Calculated properties

cubic SnSe2O6 [Pa-3] by HSE06@PBE => computed bandgap energy 4.70 eV
orthorhombic AuIn2Sn2 [Aea2], (001)-plane biaxial strain: +4.5%, cell clamped out of plane by r²SCAN (remark: doubtful) => near-Fermi-level density of states (DOS, window half-width ≈ 0.2 eV) 0.457 states/eV per atom
tetragonal AlH2F [P4/mmm] by PET-MAD-S 1.6 (machine-learned potential) (remark: without LO-TO splitting) => highest optical phonon frequency at Γ 1876 cm⁻¹
orthorhombic LiCaAlP2 [Pmmm], (001) biaxial strain, ε = -0.75% by LDA (remark: doubtful: it relaxed to a cell whose proportions differ from the given one's by over 8%) => average volume per atom 22.4 A^3/atom
monoclinic TaWMo2 [P2/m], (001) biaxial strain, ε = +2% by SCAN => near-Fermi-level density of states (DOS, window half-width ≈ 0.2 eV) 0.400 states/eV per atom, Fermi-surface average of vF 7.455 10⁵ m/s
monoclinic MnFe5Sn2Ge2 [Cm] by MACE-MPA-0 (machine-learned potential) => lowest zone-center optical phonon frequency (negative if imaginary) 75.91 cm⁻¹
trigonal HfTiTe4 [P-3m1], under uniaxial strain of -1.5% in the [11-20] direction, other dimensions fixed by LDA => near-Fermi-level density of states (DOS, window half-width ≈ 0.2 eV) 0.416 states/eV per atom
tetragonal InGaAsSb [I-4m2] by PET-OMat-S (machine-learned potential) => average volume per atom 29.9 A^3/atom
trigonal Y2O2Se [P-3m1], +1% [0001] uniaxial strain by PBE => lattice constant a 3.835 Å, unit-cell edge length c 6.903 Å, mass per unit volume 5.454 g/cm^3, average nearest-neighbour interatomic distance 2.428 Å, shortest O–X distance (X in the first shell) 2.287 Å, maximum distance from O to its first-shell neighbors 2.304 Å
cubic perovskite BaNbO3 by PBEsol => average volume per atom 13.5 A^3/atom [measured: volume = 13.18 Å³/atom (diffraction)]
tetragonal FeB [I4_1/amd] by PBE => formation enthalpy -0.37 eV per atom [measured: FeB (Pnma): formation enthalpy = -71.13 kJ/mol (298 K)]
orthorhombic Ag2CdTl [Pmm2] by PBE => lattice constant a 3.281 Å, b lattice parameter 4.861 Å, unit-cell edge length c 5.373 Å, mass per unit volume 10.32 g/cm^3, average nearest-neighbour interatomic distance 3.006 Å, shortest Cd–X distance (X in the first shell) 2.978 Å